Calculated properties

Q: What does r2SCAN give for villiaumite (NaF)?
A: The ω_max(Γ) of the simulation cell is 298.1 cm^-1.

Q: What does PBEsol give for perovskite EuTiO3 (space group Pm-3m)?
A: The net magnetic moment μ is 1.36 μ_B/atom.
When EuTiO3 (I4/mcm) is measured, the saturation moment per atom is 1.386 μB (powder, in a saturating field, 1.3 K, saturation magnetisation above 1.4 T).

Q: What does r2SCAN give for Sr3ZrTiRuO9 (space group P3m1)?
A: The density of states within about 0.4 eV of the Fermi energy is 0.161 states/eV per atom, the degree of spin polarisation around EF is -99.16 % and the maximum spin magnetic moment on a single atom is 1.113 μ_B.

Q: What does SevenNet-0 (machine-learned potential) give for MgHg2 (space group I4/mmm) (remark: doubtful: it relaxed to a cell whose proportions differ from the given one's by over 8%)?
A: The cell volume per atom is 22.9 A^3/atom.
Measurements on MgHg2 (I4/mmm) find a volume of 21.60 Å³/atom (diffraction).

Task: estimate the PBEsol result for rocksalt PbTe.
Answer: calculated Eg (direct) 0.612 eV
Experimentally, it has a smallest direct gap of 0.32 eV (rocksalt, 300 K, direct).

Task: estimate the r2SCAN result for a neutral arsenic vacancy (V(As)) in NaCuAs (space group P63/mmc) (24 atoms per supercell) (remark: doubtful: the cell, or its vacuum, may be too small for this result).
Answer: average nearest-neighbor outward relaxation at the defect site 0.801 Å and maximum displacement of a host atom from its unrelaxed position 1.127 Å

Q: What does HSE06@PBE give for a (110) film of InAs (about 9 Å thick, with Sb for the outermost As)?
A: The calculated Eg (direct) is 1.139 eV.

Task: estimate the HSE06@PBE result for HfZrGe2O8 (space group I-4).
Answer: calculated widest DOS gap near the Fermi level EF 5.801 eV and calculated energy gap between occupied and unoccupied states 5.801 eV

Task: estimate the SCAN result for LaAg2Mg (space group Fm-3m).
Answer: density of states within about 0.4 eV of the Fermi energy 0.697 states/eV per atom

Task: estimate the vdW-DF result for a neutral tantalum vacancy (V(Ta)) (site 4 of 4) in TaSSe (space group P3m1) (36 atoms per supercell).
Answer: density of states within about 0.4 eV of the Fermi energy 0.567 states/eV per atom

Task: estimate the PBE result for Al3InGa2N6 (space group P1).
Answer: ω_max(Γ) of the simulation cell 715.2 cm^-1 and ΔH_mix relative to AlGaN2 (Cm) and AlInN2 (Cm) 12.76 meV per atom

Q: What does r2SCAN give for a neutral hafnium vacancy (V(Hf)) in ordered Hf0.5Ti0.5O2 (space group P21212) (24 atoms per supercell)?
A: The net magnetic moment of the simulation cell (spin only) is 4 μ_B and the maximum spin magnetic moment on a single atom is 0.665 μ_B.

Task: estimate the PBE result for the (10-10) 4H-ZnS surface (13.3 Å thick layer).
Answer: E_surf 0.52 J/m2

Task: estimate the PET-OMAD-S (machine-learned potential) result for Ga2Te2S (space group Cc).
Answer: cell volume per atom 28.3 A^3/atom

Q: What does PBE give for the (1 0 0) B19 MoPt surface (6.8 Å thick layer)?
A: The E_vac − EF is 5.12 eV.

Q: What does PET-OMat-S (machine-learned potential) give for WCrP2 (space group P3m1)?
A: The bulk modulus K is 198 GPa.

Task: estimate the PBEsol result for the (11-20) surface of CuAlTe2 (space group R-3m) (4.0 Å film).
Answer: calculated Eg (direct) 1.854 eV
In experiments on bulk CuAlTe2 (I-42d), the band gap is 2.06 eV (approximate).

Q: What does revPBE+D3(BJ) give for the (1 1 0) ordered Sn0.5Si0.5O2 surface (space group C2221) (5.3 Å thick layer)?
A: The VBM depth below vacuum is 8.39 eV.

Q: What does LDA give for a neutral scandium vacancy (V(Sc)) (site 1 of 2) in Sc2PbSnO6 (space group R3) (supercell size: 30 atoms, reference: pure elements) (remark: doubtful: it includes the strain energy of another functional's geometry)?
A: The ΔEf is 10.11 eV.

Q: What does PBEsol+SOC give for the (11-20) surface of NbP (space group P-6m2) (9.9 Å film)?
A: The density of states within about 0.2 eV of the Fermi energy is 0.580 states/eV per atom.

Task: estimate the rSCAN result for the (100) surface of Al2PAs (space group Pmn21) (7.9 Å film).
Answer: VBM depth below vacuum 5.90 eV

Task: estimate the optB88-vdW result for the (1 0 0) ZrCuInBi surface (space group P4/nmm) (8.4 Å thick layer).
Answer: E_vac − EF 3.94 eV

Task: estimate the GFN1-xTB (tight binding) result for a neutral sulfur vacancy (V(S)) (next to 3 Mo) in NbMoS2Se2 (space group P3m1) (24 atoms per supercell) (remark: doubtful: it relaxed to a cell whose proportions differ from the given one's by over 8%).
Answer: density of states within about 0.4 eV of the Fermi energy 0.605 states/eV per atom

Q: What does rev-vdW-DF2 give for ordered GeS0.5Se0.5 (space group Pm)?
A: The electron effective mass m* is 0.26 m_e.

Q: What does r2SCAN give for neutral hydrogen in an interstitial position (H(i)) in YTiSi (space group P4/nmm) (24 atoms per supercell) (remark: doubtful)?
A: The net magnetic moment of the simulation cell (spin only) is 4.594 μ_B.

Q: What does PBE+D3(BJ) give for a sheet of 2H-SnS2 (space group P-3m1) (2 monolayers)?
A: The VBM depth below vacuum is 6.73 eV.
As measured, SnS2 (P-3m1) has an ionisation energy of 6.44 eV (single crystal, 300 K, slight surface contamination, possible band bending, XPS).

Task: estimate the PBE result for a (11-20) film of ordered Ga0.6Al0.4Sb (~9 Å thick ({110} of the parent cubic lattice), outermost Sb replaced by Bi).
Answer: conduction band minimum below the vacuum level 3.68 eV

Q: What does RPBE give for neutral carbon in an interstitial position (C(i)) in CaMgGe2Si2 (space group R3m) (supercell size: 24 atoms, reference: pure elements) (remark: doubtful: it includes the strain energy of another functional's geometry)?
A: The ΔEf is 1.93 eV.

Q: What does rev-vdW-DF2 give for Pb substituting for Sb in GeBiSbS4 (space group R3m) (1 in 4)?
A: The unit cell dimension a is 3.907 Å, the unit-cell parameter c is 37.98 Å, the average of the 6 shortest interatomic distances from the doping site is 2.917 Å and the per-atom volume change ΔV/V0 is 0.445 %.

Task: estimate the MACE-MPA-0 (machine-learned potential) result for the (0001) surface of hcp Zn (space group P63/mmc) (11.6 Å film).
Answer: E_surf 0.32 J/m2
Experimentally, the (0001) surface of Zn (P63/mmc) has a surface energy of 0.575 J/m² (hcp, single crystal, (0001) face, cleavage).

Q: What does r2SCAN give for a neutral tellurium antisite on the antimony site (Te(Sb)) in a sheet of ScSbSeTe2 (35 atoms per supercell) (remark: doubtful)?
A: The conduction band minimum below the vacuum level is 4.76 eV.

Q: What does WC give for the (1 1 0) 3C-SiC surface (space group F-43m) (H-capped slab of thickness 6.2 Å)?
A: The conduction band minimum below the vacuum level is 2.77 eV.